Simulation summary

| crystal | symmetry | system | theory | result | measured |
|---|---|---|---|---|---|
| tetragonal ordered ZnS₀.₅Se₀.₅ | #122 | - | DD-r²SCANH | theoretical smallest direct gap 3.247 eV | - |
| cubic SiCl₄ | #217 | external pressure of 2 GPa | r²SCAN+D3(BJ) | theoretical smallest direct gap 6.334 eV | - |
| rhombohedral ordered In₀.₆Al₀.₄P | #160 | -2% equibiaxial strain in (112̄0) | HSE06 | theoretical smallest direct gap 2.111 eV | In0.6Al0.4P (alloy, P63mc): band gap = 2.23 eV (nanostructure, 300 K, photoluminescence) |
| monoclinic ordered Hf₁.₅Zr₀.₅Ni₂GaSb | #5 | uniaxial strain ε = +1.2% along [001] | PBEsol | theoretical smallest direct gap 0.445 eV | - |
| SrInAlS4 | P4/nbm | on the lattice of SrGaAlS4 | GW (G0W0@r²SCAN) | theoretical smallest direct gap 4.713 eV | - |
| monoclinic ordered AlP₀.₂₅As₀.₂₅Sb₀.₅ | #8 | uniaxial strain ε = -3% along [001] | evGW0@r²SCAN | theoretical smallest direct gap 1.785 eV | - |
| tetragonal CdPb₃Se₄ | #139 | - | r²SCAN | theoretical smallest direct gap 0.609 eV | - |
| monoclinic C₉H₃I₂NO₂S | #15 | - | HSE12 | theoretical smallest direct gap 3.895 eV; hole effective mass mh* harmonically averaged over directions 3.195 m_0 | - |
| Ga5Al2Sb7 | I-4m2 | - | r²SCAN-L | theoretical smallest direct gap 0.592 eV | - |
| La2YScO6 | P-6m2 | -3% uniaxial strain along [0001] | rSCAN | theoretical smallest direct gap 2.101 eV | - |
| monoclinic Au₃AlO₆ | #12 | +1% uniaxial deformation along [010], cell otherwise fixed | HSE06 | theoretical smallest direct gap 2.672 eV; energy difference ΔE with respect to the unstrained lattice 1.082 meV per atom; tension-positive uniaxial stress 3.350 GPa | - |
| tetragonal ZrGeO₄ | #125 | - | rev-vdW-DF2 | theoretical smallest direct gap 3.583 eV | - |